{"compound": "Ta6PdPt", "space_group": "Pm-3", "system": "+1.6% strain applied along the [111] axis", "method": "PBEsol", "density of states within about 0.2 eV of the Fermi level [states/eV per atom]": 1.042, "energy relative to the unstrained cell [meV/atom]": 2.633, "uniaxial stress, positive in tension [GPa]": 3.141}
{"compound": "ZnP2", "space_group": "R3m", "method": "HSE06", "density of states within about 0.2 eV of the Fermi level [states/eV per atom]": 0.269, "mean Fermi velocity [10⁵ m/s]": 11.14}
{"compound": "rhenium hexachloride", "space_group": "P-31m", "method": "TASK", "density of states within about 0.2 eV of the Fermi level [states/eV per atom]": 0.500, "spin polarisation near the Fermi level [%]": 100, "largest spin moment on one atom [μB]": 1.130}
{"compound": "PtNiCu2Al6", "space_group": "P3m1", "system": "under biaxial strain of +1% in the (0001) plane", "method": "PBEsol", "density of states within about 0.2 eV of the Fermi level [states/eV per atom]": 0.195, "energy relative to the unstrained cell [meV/atom]": 2.479, "mean in-plane stress, positive in tension [GPa]": 2.692}
{"compound": "δ-TiH2", "space_group": "Fm-3m", "system": "-1% uniaxial strain along [110]", "method": "PBEsol", "density of states within about 0.2 eV of the Fermi level [states/eV per atom]": 0.457, "mean Fermi velocity [10⁵ m/s]": 2.088, "energy relative to the unstrained cell [meV/atom]": -1.449, "uniaxial stress, positive in tension [GPa]": 0.398}
{"compound": "Cr3Pd", "space_group": "Pm-3n", "method": "LDA", "density of states within about 0.2 eV of the Fermi level [states/eV per atom]": 1.405}
{"compound": "Sr2NiAuAl4", "space_group": "Amm2", "method": "LDA", "density of states within about 0.2 eV of the Fermi level [states/eV per atom]": 0.467}
{"compound": "ordered Mg0.5Cd0.5Ni2Ga", "space_group": "Cmmm", "method": "r2SCAN+rVV10", "density of states within about 0.2 eV of the Fermi level [states/eV per atom]": 0.572}
{"compound": "Fe3Co3Ni", "space_group": "I4mm", "system": "+2.4% biaxial strain in the (110) plane", "method": "r2SCAN", "remark": "doubtful: the average over energy may be far from the value at the Fermi level itself, and can even change the other way", "density of states within about 0.2 eV of the Fermi level [states/eV per atom]": 0.646}
{"compound": "MoRuCo4", "space_group": "F-43m", "method": "rMS-RPBEl", "density of states within about 0.2 eV of the Fermi level [states/eV per atom]": 1.028, "spin polarisation near the Fermi level [%]": -44.68, "largest spin moment on one atom [μB]": 1.755}
{"compound": "φ-AgIn2", "space_group": "I4/mcm", "system": "-1.5% uniaxial strain along [001]", "method": "HSE06", "density of states within about 0.2 eV of the Fermi level [states/eV per atom]": 0.312}
{"compound": "antiperovskite Sc3InN", "system": "P = 1.5 GPa", "method": "r2SCAN-L", "density of states within about 0.2 eV of the Fermi level [states/eV per atom]": 0.498}
{"compound": "CdAg3", "space_group": "Pm-3m", "method": "r2SCAN+D3(BJ)", "density of states within about 0.2 eV of the Fermi level [states/eV per atom]": 0.261, "mean Fermi velocity [10⁵ m/s]": 13.35}
{"compound": "TiNb4", "space_group": "C2/m", "system": "-1.6% strain applied along the [100] axis", "method": "vdW-DF-cx", "density of states within about 0.2 eV of the Fermi level [states/eV per atom]": 1.514}
{"compound": "TaCo2Al5", "space_group": "I4/mmm", "system": "at 6 GPa", "method": "LDA", "density of states within about 0.2 eV of the Fermi level [states/eV per atom]": 0.182}
{"compound": "Ti4CN3", "space_group": "Cmmm", "method": "TM", "density of states within about 0.2 eV of the Fermi level [states/eV per atom]": 0.368}
{"compound": "VReFe4", "space_group": "F-43m", "system": "-2% biaxial strain in the (001) plane", "method": "LDA", "density of states within about 0.2 eV of the Fermi level [states/eV per atom]": 1.325, "spin polarisation near the Fermi level [%]": 22.46, "largest spin moment on one atom [μB]": 0.764, "magnetocrystalline anisotropy (positive for an easy axis) [meV/atom]": -0.019, "magnetocrystalline anisotropy per volume (positive for an easy axis) [MJ/m³]": -0.284, "orbital moment of the most magnetic element [μB]": 0.020}
{"compound": "Ti5In4Ge", "space_group": "P4/mmm", "method": "HSEsol", "density of states within about 0.2 eV of the Fermi level [states/eV per atom]": 0.432}
{"compound": "Hf4CrFe3", "space_group": "P4/mmm", "method": "r2SCAN-L", "density of states within about 0.2 eV of the Fermi level [states/eV per atom]": 0.553, "spin polarisation near the Fermi level [%]": -59.09, "largest spin moment on one atom [μB]": 1.675}
{"compound": "PdNi7", "space_group": "P-6m2", "method": "PBEsol", "density of states within about 0.2 eV of the Fermi level [states/eV per atom]": 1.973, "spin polarisation near the Fermi level [%]": -82.28, "largest spin moment on one atom [μB]": 0.690}
{"compound": "Rh3Zn2", "space_group": "R-3m", "method": "revTPSS", "density of states within about 0.2 eV of the Fermi level [states/eV per atom]": 1.008}
{"compound": "ScRhPtSn", "space_group": "I-4m2", "system": "under biaxial strain of +4.5% in the (110) plane", "method": "LDA", "density of states within about 0.2 eV of the Fermi level [states/eV per atom]": 0.570, "mean Fermi velocity [10⁵ m/s]": 2.615}
{"compound": "Ag2SnSbSe4", "space_group": "P2/m", "system": "-1.2% biaxial strain in the (001) plane", "method": "r2SCAN+D3(BJ)", "density of states within about 0.2 eV of the Fermi level [states/eV per atom]": 0.202}
{"compound": "Zr2Mo2CN3", "space_group": "Imm2", "system": "-0.5% strain applied along the [010] axis", "method": "PBEsol", "density of states within about 0.2 eV of the Fermi level [states/eV per atom]": 0.438, "energy relative to the unstrained cell [meV/atom]": 0.544, "uniaxial stress, positive in tension [GPa]": -2.941}
{"compound": "PdNi5", "space_group": "P-62m", "method": "PBEsol+SOC", "density of states within about 0.2 eV of the Fermi level [states/eV per atom]": 1.959, "largest spin moment on one atom [μB]": 0.676, "largest orbital moment on one atom, in size [μB]": 0.055}
{"compound": "PtCo4Ni3", "space_group": "Pmm2", "method": "r2SCAN", "density of states within about 0.2 eV of the Fermi level [states/eV per atom]": 0.937, "spin polarisation near the Fermi level [%]": -70.33, "largest spin moment on one atom [μB]": 1.974}
{"compound": "AlB2-type MnB2", "space_group": "P6/mmm", "method": "TM", "remark": "not the ground state", "density of states within about 0.2 eV of the Fermi level [states/eV per atom]": 0.283, "mean Fermi velocity [10⁵ m/s]": 5.256, "spin polarisation near the Fermi level [%]": 2.89, "largest spin moment on one atom [μB]": 1.802, "experimental value": "ordered moment 2.6 μB (for Mn, by neutron diffraction)"}
{"compound": "SrTiSb2", "space_group": "R-3m", "method": "MVS", "density of states within about 0.2 eV of the Fermi level [states/eV per atom]": 0.302, "mean Fermi velocity [10⁵ m/s]": 4.073}
{"compound": "Ag2Cd3Sn", "space_group": "C2/m", "system": "on the lattice of Ag2In3Sn", "method": "r2SCAN", "density of states within about 0.2 eV of the Fermi level [states/eV per atom]": 0.322}
{"compound": "L12 TiPd3", "space_group": "Pm-3m", "method": "r2SCAN", "density of states within about 0.2 eV of the Fermi level [states/eV per atom]": 0.511, "mean Fermi velocity [10⁵ m/s]": 2.264, "shear modulus (Hill average) [GPa]": 94.65, "Young's modulus (Hill average) [GPa]": 245.0, "elastic constant C11 [GPa]": 289.2, "elastic constant C12 [GPa]": 153.2}
{"compound": "Ta2CrRu", "space_group": "P4/mmm", "method": "PBEsol", "density of states within about 0.2 eV of the Fermi level [states/eV per atom]": 0.384, "mean Fermi velocity [10⁵ m/s]": 3.724, "shear modulus (Hill average) [GPa]": 105.8, "Young's modulus (Hill average) [GPa]": 279.8, "elastic constant C11 [GPa]": 465.6, "elastic constant C12 [GPa]": 163.6}
{"compound": "CuCrTe2", "space_group": "R-3m", "system": "P = 2 GPa", "method": "r2SCAN", "density of states within about 0.2 eV of the Fermi level [states/eV per atom]": 0.107, "spin polarisation near the Fermi level [%]": 88.24, "largest spin moment on one atom [μB]": 3.213}